Computed values

At the DFT-r2SCAN level, Li2AgCl3 (P-3m1) shows a total magnetic moment per atom of 0.00 Bohr magnetons per atom.

At the r²SCAN+rVV10 level, PtSnSe (Pmn21) shows a total magnetic moment per atom of 0.00 Bohr magnetons per atom.

According to DFT-r2SCAN, Mg3Li2Si2 (R3m) has a total magnetic moment per atom of 0.00 Bohr magnetons per atom.

At the r²SCAN+rVV10 level, PdK3H3 (P4/mbm) shows a total magnetic moment per atom of 0.00 Bohr magnetons per atom.

According to DFT-PBE, Sc2TiSb3 (R-3m) has a total magnetic moment per atom of 0.00 Bohr magnetons per atom.

According to rev-vdW-DF2, BiTeI (P3m1) has a total magnetic moment per atom of 0.00 Bohr magnetons per atom.

At the DFT-r2SCAN level, Ru2LaP2 (I4/mmm) shows a total magnetic moment per atom of 0.00 Bohr magnetons per atom.

At the r²SCAN+rVV10 level, InSr2Ge (Amm2) shows a total magnetic moment per atom of 0.00 Bohr magnetons per atom.

At the DFT-PBE level, PtZrP (P-6m2) shows a total magnetic moment per atom of 0.00 Bohr magnetons per atom.

According to DFT-r2SCAN, MgBaSi (P4/nmm) has a total magnetic moment per atom of 0.00 Bohr magnetons per atom.

At the DFT-r2SCAN level, Re2N (P63/mmc) shows a total magnetic moment per atom of 0.00 Bohr magnetons per atom.

According to DFT-r2SCAN, AuLa (Cmcm) has a total magnetic moment per atom of 0.00 Bohr magnetons per atom.

According to DFT-PBEsol, BaGaSn (P63/mmc) has a total magnetic moment per atom of 0.00 Bohr magnetons per atom.

At the r²SCAN+rVV10 level, In2HSe3I (Cm) shows a total magnetic moment per atom of 0.00 Bohr magnetons per atom.

According to DFT-PBEsol, Sr2Sb (I4/mmm) has a total magnetic moment per atom of 0.00 Bohr magnetons per atom.

At the DFT-PBEsol level, PdMg2Sb (Fm-3m) shows a total magnetic moment per atom of 0.00 Bohr magnetons per atom.

At the DFT-r2SCAN level, Al2Th2C3 (Pnnm) shows a total magnetic moment per atom of 0.00 Bohr magnetons per atom.

At the DFT-r2SCAN level, cubic Laves phase Fe2Sc shows a total magnetic moment per atom of 1.11 Bohr magnetons per atom. In experiments on Fe2Sc (P63/mmc), the net moment is 0.773 μB/atom (at 4 K, from magnetisation isotherms, on a powder).

According to DFT-r2SCAN, NaCd4As3 (P4/mmm) has a total magnetic moment per atom of 0.00 Bohr magnetons per atom.

At the DFT-r2SCAN level, VZrSb (I4/mmm) shows a total magnetic moment per atom of 0.00 Bohr magnetons per atom.

At the DFT-r2SCAN level, PbTiS3 (P21/c) shows a total magnetic moment per atom of 0.00 Bohr magnetons per atom.

According to DFT-r2SCAN, YLaCF (P-3m1) has a total magnetic moment per atom of 0.00 Bohr magnetons per atom.

At the r²SCAN+U level, WO3 (P6mm) shows a total magnetic moment per atom of 0.00 Bohr magnetons per atom.

According to DFT-r2SCAN, TiCH (F-43m) has a total magnetic moment per atom of 0.00 Bohr magnetons per atom.

At the DFT-r2SCAN level, Rh2MnMo (I4/mmm) shows a total magnetic moment per atom of 0.00 Bohr magnetons per atom.

At the r²SCAN+rVV10 level, Al2MgTe4 (Fd-3m) shows a total magnetic moment per atom of 0.00 Bohr magnetons per atom.

According to r²SCAN+rVV10, ReLiO4 (P2/c) has a total magnetic moment per atom of 0.00 Bohr magnetons per atom.

According to r²SCAN+D4, Lu2C3Cl2 (I4/mmm) has a total magnetic moment per atom of 0.00 Bohr magnetons per atom.

At the r²SCAN+rVV10 level, Pt2Pr2Te (R-3m) (remark: 4f moments left out) shows a total magnetic moment per atom of 0.00 Bohr magnetons per atom.

According to r²SCAN+rVV10, BaBeAlI7 (P1) has a total magnetic moment per atom of 0.00 Bohr magnetons per atom.

At the DFT (LDA) level, TiHfSi2 (Amm2) shows a total magnetic moment per atom of 0.00 Bohr magnetons per atom.

At the DFT-r2SCAN level, YZn12 (I4/mmm) shows a total magnetic moment per atom of 0.00 Bohr magnetons per atom.